When Hf₂IrRhFe₂Ga₂ in P4̄m2, no. 115 is calculated with GGA-PBEsol, the volume is 14.3 Å³/atom.
When Zr₃SnSi in Cmmm, no. 65 is calculated with PET-OMat-S (machine-learned potential), the volume is 20.9 Å³/atom.
We ran r²SCAN+D3(BJ) on TaPt2Se3Te3 in Cm (at 8 GPa) and found that its volume is 21.5 Å³/atom.
We ran PET-OMat-S (machine-learned potential) on galena (lead sulphide) in Fm3̄m, no. 225 and found that its volume is 27.0 Å³/atom. Experimentally, it has a volume of 26.06 Å³/atom (250 K, diffraction).
When zirconium trisulphide in Cmcm, no. 63 is calculated with rev-vdW-DF2, the volume is 21.1 Å³/atom.
When C₂₆H₁₂Se₈ in P1̄, no. 2 is calculated with PET-MAD-S 1.6+D3(BJ) (machine-learned potential), the volume is 13.9 Å³/atom.
When Rh3Zn in Imm2 (-1.5% biaxial strain in the (100) plane) is calculated with r²SCAN, the volume is 13.4 Å³/atom.
We ran SevenNet-0 (machine-learned potential) on ordered Ba₀.₅Sr₀.₅SnF₆ in R3̄m, no. 166 and found that its volume is 15.1 Å³/atom.
We ran PET-OMat-S (machine-learned potential) on Ti₃VRh₄ in I4/mmm, no. 139 and found that its volume is 14.7 Å³/atom.
We ran r²SCAN on K2TeI2Br2 in P42/mnm and found that its volume is 40.7 Å³/atom.
When Ti2Br5F in Amm2 is calculated with HSE06+D3, the volume is 28.7 Å³/atom.
We ran rVV10 on MnNb₂Se₆ in C2/m, no. 12 (remark: not the ground state) and found that its volume is 22.8 Å³/atom.
When Fe₄Co in C2/m, no. 12 is calculated with PET-OMat-S (machine-learned potential), the volume is 11.5 Å³/atom.
When Sc₄AsSe₄ in C2/m, no. 12 is calculated with HSE, the volume is 22.3 Å³/atom.
When carbon diselenide in Pa3̄, no. 205 is calculated with r²SCAN+rVV10, the volume is 17.2 Å³/atom.
When Na₂ZnBr₂I₂ in P1, no. 1 is calculated with PET-MAD-S 1.6 (machine-learned potential) (remark: doubtful: it relaxed to a cell whose proportions differ from the given one's by over 8%), the volume is 36.6 Å³/atom.
When InO in Immm is calculated with HSE, the volume is 18.2 Å³/atom.
We ran GGA-PBEsol on Mo₄AlGeC₂ in P6̄m2, no. 187 (biaxially strained by -1.2% in the (101̄0) plane) and found that its volume is 12.9 Å³/atom.
We ran GGA-PBEsol on cadmium hafnate in R3c, no. 161 (R3-type order, 100% pairs of dissimilar atoms) and found that its volume is 12.7 Å³/atom.
We ran GGA-PBEsol on silver hydrogen fluoride in P6₃/mmc, no. 194 (biaxially strained by +1.6% in the (0001) plane) and found that its volume is 13.9 Å³/atom.
We ran MACE-MPA-0 (machine-learned potential) on Ta16AlGa in C2/m (at 7.5 GPa) and found that its volume is 17.3 Å³/atom.
We ran LDA on Cs2U2O7 in C2/m and found that its volume is 18.6 Å³/atom.
We ran HSE on ordered Hf₀.₇₅Zr₀.₂₅PdGe in Pm, no. 6 (biaxially strained by +1% in the (001) plane) and found that its volume is 17.1 Å³/atom.
We ran rVV10 on carbon disulphide in Pbcn, no. 60 (under 6 GPa) and found that its volume is 18.9 Å³/atom.